Calculated properties

## tetragonal Ir2CuAl (P4/mmm)
PET-OMAD-S (machine-learned potential) results
formation energy: -0.35 eV atom⁻¹

## alpha-B (R-3m), +2.4% biaxial strain in the (0001) plane
DFT-PBEsol results
remark: without LO-TO splitting
highest-frequency Γ mode without LO–TO splitting: 1151 cm^-1

## rhombohedral AlBN2 (R3m), under an applied pressure of 10 GPa
DFT-r2SCAN results
length of lattice vector a: 2.811 Å
c lattice constant: 27.63 Å
crystal density: 3.468 g/cm^3
average nearest-neighbor distance ⟨dNN⟩: 1.637 Å
shortest bond length from N to its first coordination sphere: 1.508 Å
longest N bond length in the first coordination shell: 1.853 Å

## tetragonal MgCdSi2P4 (I-4)
DFT-HSE06 results
calculated energy band gap: 2.13 eV

## tetragonal SrS2 (I4/mcm), under an applied pressure of 4.5 GPa
DFT-r2SCAN results
length of lattice vector a: 5.997 Å
c lattice constant: 7.461 Å
crystal density: 3.756 g/cm^3
average nearest-neighbor distance ⟨dNN⟩: 2.397 Å
shortest bond length from Sr to its first coordination sphere: 3.023 Å
longest Sr bond length in the first coordination shell: 3.023 Å
experimental value: SrS2 (I4/mcm) at ambient pressure: a = 6.095, c = 7.616 Å (cell quoted from ICSD entry 642)

## monoclinic Mg4BiSbN6 (Cm)
DFT-PBEsol results
K0: 113 GPa

## YLuV2O8 (I-4), on the lattice of LuInV2O8
DFT-HSE06 results
calculated Eg (direct): 4.465 eV

## trigonal TiSnTaSe6 (P3m1)
revTPSS results
near-Fermi-level density of states (DOS, window half-width ≈ 0.2 eV): 0.344 states/eV per atom